Simulation summary

Formula; Symmetry; Case; measured; Method; Remark; Result
AlInCl6; C2; -; -; HSE06+D3; -; "E_onset (α = 10 μm⁻¹) 5.650 eV; power reflection coefficient at 589 nm 7.921 %; refractive index at a wavelength of 589 nm 1.783; optical extinction coefficient at a wavelength of 589 nm 0.000; refractive index at a wavelength of 193 nm 2.047; optical extinction coefficient at a wavelength of 193 nm 0.356"
SiO2; P6_222; -; SiO2 (quartz, P3121): band gap = 9.0 eV (approximate); HSE06; -; calculated bandgap 7.4 eV
Ni2Fe3Mn2; I4mm; (110) biaxial strain, ε = -1%; -; r²SCAN; doubtful; "spin polarisation of the electronic states near the Fermi level -11.25 %; maximum atom-resolved spin moment 2.996 μB"
α-KrF2; I4/mmm; at 0.5 GPa; -; r²SCAN+D3(BJ); -; calculated bandgap 3.3 eV
Zr2Si; P6_3/mmc; -; -; OFR2; -; "density of states N(E) averaged over approximately EF ± 0.2 eV 0.368 states/eV per atom; energy relative to the I4/mcm phase 184.4 meV per atom"
PtNi; P2/m; -; -; PBEsol+DMFT; -; "largest persistent d-electron local moment in the paramagnet 0.383 μB; largest instantaneous d-electron local moment 1.063 μB; mass enhancement m*/m 1.721"
Ca2Al3GaTe8; C2; -; -; r²SCAN; -; mean atomic volume 35 Å^3/atom
InAl5Ag9; R3; -; -; HSE06; -; E_f 0.0 eV/atom
Mn3Ir4Ga; Pmmm; -0.8% biaxial strain in the (001) plane; -; PBEsol; doubtful; "maximum distance from Ga to its first-shell neighbors 2.770 Å; strain perpendicular to the (001) plane 0.713 %"
RuZrSi; P-62m; under uniaxial strain of +3% in the [11-20] direction; unstrained RuZrSi (P-62m): volume = 15.78 Å³/atom (diffraction); MACE-MPA-0 (machine-learned potential); -; mean atomic volume 16 Å^3/atom
NiGe2; Cmce; +1% biaxial strain in the (010) plane; -; PBEsol; -; "density of states N(E) averaged over approximately EF ± 0.4 eV 0.374 states/eV per atom; average in-plane stress (σxx + σyy)/2 (tensile > 0) 2.434 GPa"
MnCa2SbO6; C2/m; strained +1.2% in shear between [001] and [010]; -; PBEsol; not the ground state; "maximum atom-resolved spin moment 3.261 μB; strain energy 0.429 meV per atom; tangential stress 0.977 GPa"
Ca2OS; Pmmn; -; -; CHGNet 0.3.0 (machine-learned potential); -; lowest zone-center optical phonon frequency (negative if imaginary) 65.21 1/cm
Hf5C4P; Immm; -; -; BLYP; doubtful: it includes the strain energy of another functional's geometry; E_f -1.0 eV/atom
Tl3Pu; Pm-3m; (111) biaxial strain, ε = +1.5%; -; CHGNet 0.3.0 (machine-learned potential); -; mean atomic volume 29 Å^3/atom
La2OS2; P4/nmm; -; -; r²SCAN+D3(BJ); -; calculated Eg^dir 0.328 eV